Calculated properties

ThPb (space group I4_1/amd, #141) was studied in BLYP, where its V/N equals 33.3 Å³/atom. In experiments on it, the volume is 29.15 Å³/atom (diffraction).
Within MACE-MPA-0+D3(BJ) (machine-learned potential), metatelluric acid (space group P2_12_12_1, #19) (-1.5% biaxial strain in the (001) plane) is found to have a V/N of 11.9 Å³/atom.
Within AM05, 4H-silicon carbide (+3% biaxial strain in the (0001) plane) is found to have a V/N of 10.9 Å³/atom. In the lab, unstrained SiC (R3m) shows a volume of 10.33 Å³/atom (diffraction).
Ga2PSb (space group R-3m, #166) was studied in PET-OMat-S (machine-learned potential), where its V/N equals 20.7 Å³/atom.
low cristobalite (silica) was studied in r2SCAN, where its V/N equals 14.3 Å³/atom. When SiO2 (P41212) is measured, the volume is 14.27 Å³/atom (diffraction).
MgCdSn2Se4 (space group P2/m, #10) was studied in rev-vdW-DF2, where its V/N equals 24.8 Å³/atom.
Within r²SCAN+D3(BJ), Sc2InN3 (space group P-3m1, #164) (+1% biaxial strain in the (0001) plane) is found to have a V/N of 11.8 Å³/atom.
Within PET-OMAD-S (machine-learned potential), PdNiSi2 (space group P2_1, #4) (-1% biaxial strain in the (010) plane) is found to have a V/N of 12.6 Å³/atom.